First-principles data

HSE06 predicts that rhombohedral Ge₃InGaTe₆ (R3m, rhombohedral) has a calculated band gap of 0.00 eV.
As measured, Ba2LaNbO6 (C2/m) has a volume of 16.10 Å³/atom (diffraction). MACE-MPA-0 (machine-learned potential) predicts that rhombohedral Ba₂LaNbO₆ (R3̄, rhombohedral) has a volume of 16.7 Å³ per atom.
HSE06 gives CsZnTlF4 (I4mm) a calculated band gap of 5.45 eV.
PET-OMAD-S (machine-learned potential) predicts that hexagonal KBeSb (P6̄m2, hexagonal) has a lowest optical phonon at the zone centre (negative if imaginary) of 93.94 cm⁻¹.